Simulation summary

crystal & symmetry & functional & remark & longitudinal sound velocity [km/s] & shear-wave speed [km/s] & Debye temp. [K] & lab value \\
\hline
BaMn$_2$P$_2$ & No. 139 & PBE & - & 4.52 & 2.74 & 330 & Debye temperature = 348 K (ThCr2Si2-type tetragonal, single crystal, calorimetric, low-temperature heat capacity) \\
orpiment (As2S3) & P21/c & PBE & it relaxed far from the starting structure & 1.98 & 1.15 & 84.7 & As2S3 (amorphous): longitudinal speed of sound = 2.58 km/s (290 K), transverse speed of sound = 1.49 km/s (290 K), Debye temperature = 450 K (calorimetric, glass, from Cp-T curves up to Tg, ±50 K, heat capacity curves) \\